monoclinic dibarium trisilicate (P21), +1.5% equibiaxial strain in (001), other strain components zero by GGA-PBEsol => static k value 10.8 [experiment: unstrained Ba2Si3O8 (P21/c): static permittivity = 8.2 (polycrystal, 98.6% dense, Hakki-Coleman resonator)]
orthorhombic Al3Zn3Ta2 (Pmmm) by r²SCAN => DOS near EF (about ±0.2 eV) 0.290 states/eV per atom
rhombohedral CuRhMg2O6 (R3), +1% [11-20] uniaxial strain by SevenNet-l3i5 (machine-learned potential) => strain energy 0.396 meV atom⁻¹, uniaxial tensile stress (negative in compression) 1.241 GPa
trigonal Ba3SSe2 (P-3m1), +2% equibiaxial strain in (11-20), other strain components zero by GW (G0W0@r2SCAN) => calculated Eg 3.47 eV
trigonal Zr3HfSe6Te2 (P3m1) by HSE06+D3(BJ) => calculated Eg 0.00 eV
hexagonal CuCo3 (P-6m2), under biaxial strain of -0.8% in the (0001) plane by PET-OMat-S (machine-learned potential) => strain energy 1.765 meV atom⁻¹, mean in-plane stress σ∥ (positive = tensile) -3.243 GPa
monoclinic HgCdBeTe3 (Cm) by GGA-PBEsol => transverse elastic wave velocity in the polycrystal 1.717 km/s, θD from the mean sound velocity 184.8 K
cubic MoBaSe3 (Pm-3m) by PET-OMat-S (machine-learned potential) => VRH shear modulus G 20.01 GPa, VRH-averaged elastic modulus E 54.39 GPa, elastic stiffness coefficient c11 82.55 GPa, elastic stiffness coefficient c12 55.29 GPa, elastic stiffness coefficient c44 25.88 GPa, Hill-averaged Poisson ratio 0.359
orthorhombic Ni3W (Pmmn) by GGA-PBEsol => θD from the mean sound velocity 427.1 K
hexagonal TiSrB4 (P6/mmm) by TPSS => calculated Eg 0.00 eV
rhombohedral LiNa5SbAs (R3m) by GGA-PBEsol => DOS near EF (about ±0.2 eV) 0.051 states/eV per atom
orthorhombic La2ZnMgGe2 (Immm) by PET-MAD-S 1.6 (machine-learned potential) => K0 52 GPa
Pb5Se4Te (P-6m2) by GGA-PBEsol => volume per atom 36.4 Å3/atom
Zn2Cd3Hg3Se2Te6 (P1) by HSE => volume per atom 32.2 Å3/atom
orthorhombic AlGa2Sb2P (Imm2) by SCAN+rVV10 => ΔEf -0.25 eV atom⁻¹
monoclinic PtFe3 (P2/m) by GGA-PBEsol => magnetic moment 2.12 μB/atom [experiment: PtFe3 (Cu3Au (L1_2) type, ordered, Pm-3m): saturation moment per atom = 2.2 μB (extrapolated to 0 K, magnetization)]